Simulation summary

| crystal | space group | case | method | remark | ω_max(Γ) [1/cm] | experiment |
|---|---|---|---|---|---|---|
| WC-type NbN | P-6m2 | - | DFT-PBE | without LO-TO splitting | 521 | - |
| CdZn3S3Se | R3m | - | Stillinger-Weber (force field) | without LO-TO splitting | 449 | - |
| Pb3HfZr2O9 | P3m1 | +1.5% biaxial strain in the (0001) plane | DFT-PBEsol | without LO-TO splitting | 759 | - |
| cubic barium zirconium oxide | Pm-3m | - | SevenNet-0 (machine-learned potential) | without LO-TO splitting | 472 | highest zone-centre phonon 520 cm⁻¹ (cubic perovskite, ceramic, IR spectroscopy) |